Computed values

According to DFT (r2SCAN), the tantalum niobium nitride Ta₂NbN₃ (P6̄, no. 174) has an average volume per atom of 11.4 Å3/atom.
At the hybrid DFT (HSE06) level, SbAlPAs (P3m1, no. 156) shows a calculated lowest direct bandgap of 0.888 eV.
At the rev-vdW-DF2 level, NbSeTe (P6₃mc, no. 186) (with the lattice vectors of MoSeTe) shows an average nearest-neighbor distance of 2.649 angstrom and a mean Nb-site bond distance (CN = 6) of 2.685 angstrom.
At the DFT-PBEsol level, rock-salt titanium(IV) carbide (Fm3̄m, no. 225) ((111)-plane biaxial strain: +3%) (remark: doubtful) shows a mean magnitude of the group velocity on the Fermi surface of 5.226 10⁵ m/s.
According to DFT-PBE, Ru2NiAl3 (P-3m1) has an average volume per atom of 13.0 Å3/atom.
At the MACE-MPA-0 (machine-learned potential) level, intermetallic RhCoCuAl (F4̄3m, no. 216) shows a longitudinal wave velocity of the polycrystalline aggregate of 5.655 km s⁻¹, a polycrystalline transverse sound velocity of 2.841 km s⁻¹ and a θ_D from elastic constants of 407.2 K.
At the DFT-PBEsol level, the lanthanum manganese silicide LaMnSi (P4/nmm, no. 129) shows an average volume per atom of 19.7 Å3/atom.
According to PBE+D3(BJ), WPBr (P6̄m2, no. 187) has a formation energy per atom of 0.11 eV per atom.
According to DFT (LDA), Sn₂S₂SeTe (P3m1, no. 156) ((0001)-plane biaxial strain: -0.75%) has an average volume per atom of 24.3 Å3/atom.
At the PET-OMAD-S (machine-learned potential) level, Al3P2As (P3m1) shows a K_0 of 78 GPa.
According to DFT-PBE, Ru₂GeSi (P2₁, no. 4) ([010] axis strained uniaxially by -0.8%) (remark: doubtful: the gap is so narrow that the bands may be crossed or inverted) has a calculated band gap E_g of 0.12 eV. In experiments on unstrained RuSi0.5Ge0.5 (alloy, P213), the band gap is 0.2 eV (electrical transport).
According to DFT-PBE, alpha-nickel sulphide ((0001)-plane biaxial strain: +2.4%) has an average volume per atom of 13.7 Å3/atom. When unstrained NiS (P63/mmc) is measured, the volume is 13.71 Å³/atom (300 K, diffraction).
According to HSE06@PBE, kyawthuite (bismuth antimonate) (under +3.6% shear between [010] and [001]) has a calculated lowest direct bandgap of 4.418 eV.
At the MS2 level, RuNiGeSi (Pmn2₁, no. 31) (remark: doubtful: it includes the strain energy of another functional's geometry) shows a formation energy per atom of -0.41 eV per atom.
According to revPBE, Si₄GeSn₃ (P2, no. 3) ((001)-plane biaxial strain: -3%) has a calculated band gap E_g of 0.00 eV.
According to DFT-PBE, SnCO₄ (Cc, no. 9) has a static relative permittivity of 8.6.